First-principles data

| Crystal | Space group | Case | Functional | Remark | Result | experimental value |
|---|---|---|---|---|---|---|
| Sr2PtNSb | P4/mmm | Ca substituting for Sr, 1 in 12 | r2SCAN+SOC | - | DOS within ~0.4 eV of EF 0.269 states/eV per atom | - |
| VNbO4 | Pmma | - | PBEsol | doubtful: the moment doesn't fit the electron count, so bands are partly filled on this k-mesh | DOS within ~0.4 eV of EF 0.336 states/eV per atom; spin polarisation of the electronic states near the Fermi level 65.59 %; largest atomic spin magnetic moment 1.244 μB | - |
| BaZnSe2 | Pnma | - | r2SCAN | - | cell volume per atom 30 Å³/atom | - |
| Cd3Zn5S6Te2 | P3m1 | - | LDA | - | calculated energy gap between occupied and unoccupied states 0.085 eV | - |
| YFeC | P42/mmc | neutral C vacancy, 24-atom cell, from the pure elements | LDA | doubtful: it includes the strain energy of another functional's geometry | E_form 2.1 eV | - |
| tetragonal CoNiTiZn (100) | #119 | t_film = 7.7 Å | r2SCAN | - | WF 4.4 eV | - |
| hexagonal CaF2 | #189 | v_Ca^{0} center (site 2 of 2), F-rich environment, 27 atoms per supercell | SOGGA | doubtful: the cells may differ in a second way, such as a distortion that only some of them made, so their differences needn't come from the stated change | E_form 0.9 eV | - |
| trigonal ordered In0.25Al0.75P0.25As0.75 | #156 | N_P center (next to 3 Al and 1 In), substituted fraction x = 1/6 | HSE06 | doubtful: it includes the strain energy of another functional's geometry | substitution energy 1.2 eV | - |
| Ir3Rh | Pm-3m | (111) surface, 13.2 Å film | PBEsol | - | WF 5.5 eV | - |
| tetragonal BaRh2Zn2 | #139 | - | HISS | - | calculated Eg 0.0 eV | - |
| Zr3V2C5 | C2/m | - | r2SCAN | - | a-axis length 10.56 Å; unit-cell parameter b 3.193 Å; unit cell dimension c 7.757 Å | - |
| monoclinic InSSe | #14 | Hg_In center, substituted fraction x = 1/8 | r2SCAN+D3(BJ) | - | substitution energy 2.2 eV | - |
| In3Ga2N5 | Imm2 | Sb substituting for N (site 3 of 3), 1 in 15 | SCAN+rVV10 | doubtful: it includes the strain energy of another functional's geometry | substitution energy 3.9 eV | - |
| orthorhombic AgInSe2 (100) | - | t_film = 14.6 Å | r2SCAN+rVV10 | - | surface energy σ 0.4 J/m^2 | - |
| tetragonal Al3CePd (100) | - | t_film = 8.5 Å | r2SCAN+D3(BJ) | - | calculated Eg 0.0 eV | bulk Al3CePd (alloy, I4mm): band gap = 0 eV (metallic, no gap) |
| CoGe | Pnma | (100) surface, 10.7 Å film | r2SCAN | doubtful: the cells may be in different spin or electronic states, so their differences needn't come from the stated change | DOS within ~0.2 eV of EF 0.532 states/eV per atom | - |